Calculations on a two-dimensional (2D) nanosheet of monoclinic CoSbS3 (space group C2/m) (2 layers thick) with rev-vdW-DF2 yield an electron affinity (EA) of 5.20 eV. With rev-vdW-DF2, we obtain for a (1 0 0) slab of Rh2O3(II) (3.6 Å thick film) an electron affinity (EA) of 4.60 eV. With r2SCAN, we obtain for the (100) surface of Al5P3Sb2 (space group Imm2) (6.1 Å film) an electron affinity (EA) of 5.01 eV. With HSE06, we obtain for the (100) surface of MgZn2Te3 (space group I-4m2) (10.9 Å film) an electron affinity (EA) of 3.18 eV. Calculations on a tetragonal Cs2UO4(1 0 0) slab (space group I4/mmm) (10.9 Å thick film) with HSEsol yield an electron affinity (EA) of 1.25 eV. Calculations on a two-dimensional (2D) nanosheet of trigonal H2Cd2O3 (space group P-3m1) (layer number N = 1) with HISS yield an electron affinity (EA) of 1.83 eV. With r2SCAN, we obtain for the (100) surface of Ba4SbBiO (space group I4mm) (10.4 Å film) an electron affinity (EA) of 1.71 eV. Calculations on a film with its surfaces parallel to the (0001) planes of Mg3Bi2 (film thickness ~14 Å) with r2SCAN yield an electron affinity (EA) of 4.61 eV. With MS-PBEl, we obtain for an orthorhombic CoVO4(1 1 0) slab (space group Cmcm) (13.5 Å thick film) (remark: doubtful) an electron affinity (EA) of 4.52 eV. Calculations on a trigonal ScAlN2(11-20) slab (space group P3m1) (5.0 Å thick film) with HSE06 yield an electron affinity (EA) of 2.10 eV. Calculations on a monoclinic CsRbHOCl(0 1 0) slab (space group Cm) (12.9 Å thick film) with N12 yield an electron affinity (EA) of 1.63 eV. Calculations on a trigonal BaMg2P2O8(10-11) slab (space group P-3) (4.0 Å thick film) with HSE06 yield an electron affinity (EA) of 1.75 eV. With optB88-vdW, we obtain for a tetragonal CsRb4Br5(0 0 1) slab (space group I4/mmm) (17.3 Å thick film) an electron affinity (EA) of 1.95 eV. With HSE06, we obtain for a trigonal SrGaSiH(11-20) slab (space group P3m1) (8.3 Å thick film) an electron affinity (EA) of 3.19 eV. With HSE06, we obtain for a monoclinic In3Al2P4As(1 0 0) slab (space group C2) (9.1 Å thick film) an electron affinity (EA) of 3.67 eV. With rVV10, we obtain for a two-dimensional (2D) nanosheet of triclinic CaSb2F12 (space group P-1) (layer number N = 1) an electron affinity (EA) of 6.13 eV. With HSE12s, we obtain for the (11-20) surface of CsGeBiBr6 (space group P312) (10.9 Å film) an electron affinity (EA) of 3.40 eV. With r2SCAN, we obtain for a tetragonal Cs3H2F(1 0 0) slab (space group I4/mmm) (10.8 Å thick film) an electron affinity (EA) of 0.60 eV. With r2SCAN, we obtain for a ZnTe(1 1 0) slab (17.1 Å thick film) an electron affinity (EA) of 3.35 eV. Measurements on ZnTe (F-43m) find an electron affinity of 3.53 eV. With HSE06, we obtain for a hexagonal ZnMoN2(11-20) slab (space group P63mc) (7.2 Å thick film) an electron affinity (EA) of 3.58 eV. With LDA, we obtain for a monoclinic CsPdTe(0 1 0) slab (space group C2/m) (4.6 Å thick film) an electron affinity (EA) of 3.15 eV. With r2SCAN, we obtain for an orthorhombic CsK2Br3(0 1 0) slab (space group Immm) (13.7 Å thick film) an electron affinity (EA) of 1.07 eV. With HSE06, we obtain for a triclinic Mg2Pb2Se3Te(0 1 0) slab (space group P1) (10.4 Å thick film) (remark: doubtful: the cell's symmetry or starting geometry may have kept it from a lower structure) an electron affinity (EA) of 3.54 eV. With LDA, we obtain for a two-dimensional (2D) nanosheet of Bi4Sb2SeTe8 an electron affinity (EA) of 4.77 eV.